Experimentally, Cd2 Cl1 P3 (C2/c) has a band gap of 1.87 eV (powder). According to r2SCAN+rVV10, Cd2 Cl1 P3 (space group C2/c) has a calculated E_gap of 1.43 eV.
At the HSE06 level, Ba1 Mn1 O6 Sn1 Sr1 (space group P3m1) (remark: doubtful: the k-points may have missed a band edge, or a crossing of bands) shows a calculated E_gap of 3.82 eV.
At the PBE level, the (101̄0) surface plane of ordered Sc₀.₅In₀.₅N (space group R3̄m) (3.8 Å film) shows a calculated E_gap of 0.41 eV.
Experiment gives bulk BP (F-43m) a band gap of 2.0 eV (300 K). At the rev-vdW-DF2 level, the (110) surface of zinc-blende BP (space group F-43m) (6.4 Å film) shows a calculated E_gap of 0.64 eV.
Experimentally, Na1 S2 Y1 (R-3m) has an optical gap of 4.01 eV (at room temperature, from photoluminescence excitation spectra, on an Eu-doped single crystal). At the r2SCAN level, Na1 S2 Y1 (space group R3̄m) shows a calculated E_gap of 2.71 eV.
According to RPBE+D3, C1 Li1 Na1 O3 (space group C2/m) has a calculated E_gap of 4.50 eV.
According to HSE06@PBE, the (110) surface plane of Au1 Rb1 (space group Pm3̄m) (14.8 Å film) has a calculated E_gap of 0.97 eV.
Experimentally, GeS0.5Se0.5 (alloy, Pnma) has a band gap of 1.28 eV (optical absorption). According to HSE06@PBE, ordered GeS₀.₅Se₀.₅ (space group Pmc2₁) has a calculated E_gap of 1.50 eV.
As measured, HfO2 (phase not stated) has a band gap of 6.0 eV (gate oxide). At the HSE06@PBE level, the (100) surface of HfO2 (space group P42/nmc) (9.0 Å film) shows a calculated E_gap of 4.76 eV.
As measured, Al1.5Ga0.5O3 (alloy, R-3c) has a band gap of 7.88 eV (film, XPS energy-loss onset). At the HSE06@PBE level, ordered Al₁.₅Ga₀.₅O₃ (space group Cm) shows a calculated E_gap of 5.70 eV.
At the r2SCAN level, ordered PbZr₀.₅Ti₀.₅O₃ (space group P4mm) shows a calculated E_gap of 2.78 eV.
At the LDA level, the (112̄0) surface plane of As1 In3 P2 (space group P3m1) (6.3 Å film) shows a calculated E_gap of 0.39 eV.